Calculated properties

[r²SCAN+U] orthorhombic V2Mn3O8: formation enthalpy = -2.30 eV atom⁻¹
[r²SCAN+rVV10] CsAg2InS3 in P21/c: formation enthalpy = -0.72 eV atom⁻¹
[HSE06] NaAuSe2O6 in No. 2: calculated minimum vertical gap between the valence and conduction bands = 3.84 eV, calculated energy gap including spin-orbit interaction = 3.66 eV, D_calc = 4.10 g/cm3, energy relative to competing phases = 21 meV per atom
[r²SCAN+rVV10] Sr2OCl2 in No. 72: atomic volume = 24.4 Å³ per atom
[r2SCAN] PoO2 in Fm-3m, (311) surface: VBM depth below vacuum = 5.57 eV
[r²SCAN+rVV10] Sc3BiO in Pm-3m: atomic volume = 18.0 Å³ per atom
[r²SCAN+rVV10] LaRbS4 in No. 125: B0 = 42 GPa
[HSE06] rock-salt BaTe in Fm-3m: calculated minimum vertical gap between the valence and conduction bands = 2.72 eV, calculated energy gap including spin-orbit interaction = 2.02 eV
[HSE06] Bi4CaO9 in No. 13: calculated minimum vertical gap between the valence and conduction bands = 2.36 eV, calculated energy gap including spin-orbit interaction = 2.10 eV
[r2SCAN] Sc2GeS in I41/amd: net spin moment = 0.00 μB per atom
[r2SCAN] MoWZr in No. 74, (1 0 1) slab: work function Φ = 3.03 eV
[TASK] cubic TiSrO3 in No. 221: calculated direct–fundamental bandgap difference (TASK) = 0.36 eV
[r²SCAN+rVV10] Zn5SeS4 in No. 160, (11-23) slab: surface energy = 0.79 J/m2
[HSE06] brookite TiO2 in Pbca (remark: without LO-TO splitting): maximum zone-center phonon frequency (no LO-TO splitting) = 881 1/cm [measured: TiO2 (rutile, P42/mnm): highest zone-centre phonon = 826 cm⁻¹ (Raman)]
[HSEsol] Sn8Tl7LiP8S32 in No. 1: calculated VBM–CBM gap = 2.21 eV
[r²SCANh] HfC2N4 in No. 60: calculated VBM–CBM gap = 3.80 eV
[HSE06, as a correction to r²SCAN+rVV10] CuZn2InSe4 in I-42m, (110) surface: ionization energy I from DFT-HSE06 = 5.81 eV, HSE06 electron affinity of the most stable surface = 4.23 eV
[HSE06] AuScS2 in R-3m: calculated VBM–CBM gap = 2.07 eV
[r2SCAN] Pt3Bi3O11 in No. 201: formation enthalpy = -0.99 eV atom⁻¹
[r2SCAN] Ca3Sc4O9 in R3: net spin moment = 0.00 μB per atom
[r2SCAN] IrFe in No. 187: atomic volume = 13.2 Å³ per atom
[r2SCAN] α-SrGeO3: elongation of the equilibrium morphology = 1.41, equilibrium morphology flatness = 1.1, Wulff area fraction of the main facet family = 26 %, weighted surface energy of the Wulff shape = 0.769 J/m2, nanoparticle formation energy (size 5 nm) = -2.413 eV atom⁻¹, equilibrium morphology sphericity = 0.89
[r2SCAN] BaIn2Te4 in Cccm: atomic volume = 39.0 Å³ per atom
[r2SCAN] Ti6CO2 in No. 162: B0 = 196 GPa